Computed values

- GaBP₂ in P4̄m2, +1% [001] uniaxial strain, lateral dimensions fixed: MN12-SX calculated minimum direct energy gap 1.524 eV
- Ba3CaTa2O9 in P-3m1: HSE06 calculated minimum direct energy gap 4.989 eV
- potassium metaaluminate in Pna2₁: HISS calculated minimum direct energy gap 6.633 eV
- ordered Ba₀.₈Sr₀.₂Te in R3̄m: PBEsol calculated minimum direct energy gap 1.879 eV
- CaCuTeF in P4/nmm, (001) biaxial strain, ε = +0.75%: GW (G₀W₀@HSE06) calculated minimum direct energy gap 2.823 eV
- BeZnS₂ in I4̄2d: HSE06 calculated minimum direct energy gap 4.158 eV
- CdIn₂PbAs₄ in I4̄2m: HISS+SOC (remark: doubtful: the gap is so narrow that the bands may be crossed or inverted) calculated minimum direct energy gap 0.100 eV
- Zn₃S₂Te in R3m: HISS calculated minimum direct energy gap 1.688 eV
- Cs₂NaTaSe₄ in I4̄2m: HSE06 calculated minimum direct energy gap 2.939 eV
- AgCNS in R3m, under uniaxial strain of +1.5% in the [11̄00] direction: r2SCAN calculated minimum direct energy gap 2.984 eV
- Al₃BNP₃ in Cm, P = 2 GPa: DD-r2SCANH calculated minimum direct energy gap 1.134 eV
- LaInF6 in R-3: HSE06 calculated minimum direct energy gap 8.389 eV
- Ag3PS4 in P-43m, +1.5% biaxial strain in the (111) plane: HSE06 calculated minimum direct energy gap 1.976 eV, strain energy Es 2.007 meV/atom, mean in-plane stress σ∥ (positive = tensile) 0.949 GPa [measured: unstrained Ag3PS4 (Pmn21): band gap 2.43 eV (powder, diffuse reflectance)]
- Zn2HfO4 in Imma: HSE06 calculated minimum direct energy gap 4.371 eV
- YCuSnSe₂S in Cc, (100) biaxial strain, ε = +2.4%: B3LYP calculated minimum direct energy gap 2.601 eV
- GaAl₂P₃ in P3m1: LDA calculated minimum direct energy gap 1.987 eV